First-principles data

HSE06@PBE run on O3-NaRhO2 (space group R-3m, No. 166), -4.5% (0001) biaxial strain, out-of-plane dimension fixed finished: calculated Eg (direct) = 3.343 eV; vs experiment: unstrained NaRhO2 (R-3m): band gap 1.8 eV (298 K, UV-vis diffuse reflectance)
LDA run on ordered In0.5Ga0.5P (space group P3m1, No. 156), lattice parameters set to InAlP2 values finished: calculated Eg (direct) = 0.547 eV; vs experiment: unstrained In0.5Ga0.5P (alloy, F-43m): band gap 1.9 eV (298 K, direct, random alloy (disordered Ga/In))
HSE06 run on Li2CN2 (space group I4/mmm, No. 139), +3% (001) biaxial strain, out-of-plane dimension fixed finished: calculated Eg (direct) = 4.836 eV
HSE06 run on TiSi2C3 (space group P3m1) finished: calculated Eg (direct) = 2.109 eV
HSE06@PBE run on B2AsSb (space group P-4m2, No. 115) finished: calculated Eg (direct) = 1.449 eV
GW (G0W0 from PBE) run on AlH3 (space group R-3c, No. 167), external pressure of 20 GPa finished: calculated Eg (direct) = 5.376 eV; vs experiment: AlH3 (R-3c) at ambient pressure: optical gap 3.72 eV (powder, UV-vis diffuse reflectance absorption edge)
PBEsol run on CaMg2Sb2 (space group P-3m1) finished: calculated Eg (direct) = 1.363 eV
PBEsol run on InBr (space group Cmcm, No. 63), lattice parameters set to InI values finished: calculated Eg (direct) = 1.396 eV; vs experiment: unstrained InBr (Cmcm): smallest direct gap 2.33 eV (2 K, polarised reflection)
GW (G0W0 from PBE) run on cubic perovskite LiBaF3, external pressure of 8 GPa finished: calculated Eg (direct) = 9.963 eV; vs experiment: LiBaF3 (Pm-3m) at ambient pressure: band gap 9.8 eV
HSE06@PBE run on CaCN2 (space group R-3m, No. 166), +4.5% [0001] uniaxial strain finished: calculated Eg (direct) = 5.384 eV
PBE run on InSc2N3 (space group I-4m2, No. 119), lattice parameters set to InGa2N3 values finished: calculated Eg (direct) = 2.205 eV
GW (G0W0 from PBE) run on sphalerite (ZnS), (001) in-plane biaxial strain of -3% finished: calculated Eg (direct) = 3.398 eV; vs experiment: unstrained ZnS (sphalerite, F-43m): band gap 3.6 eV (at Γ)